First-principles data

| formula | space group | case | functional | mean atomic volume [Å³/atom] | lab value |
|---|---|---|---|---|---|
| rhombohedral C3I3N3 | R-3c | at 3 GPa | r2SCAN+D3(BJ) | 19 | - |
| cubic VCs3Te4 | I-43m | - | r2SCAN | 48 | - |
| orthorhombic IrRuO4 | Cmmm | +1% uniaxial strain along [010] | OFR2 | 11 | - |
| cubic Te | Pm-3m | - | HSE06 | 31 | Te (P3121): volume = 33.99 Å³/atom (diffraction) |
| tetragonal SnCuPd2 | P4/mmm | at 4 GPa | optPBE-vdW | 16 | - |
| Au8Zn2Sn | C2/m | - | PBEsol | 17 | - |
| trigonal Zr3VSe5Te3 | P3m1 | - | r2SCAN+rVV10 | 26 | - |
| monoclinic Ni3W | P2_1/m | - | r2SCAN | 12 | - |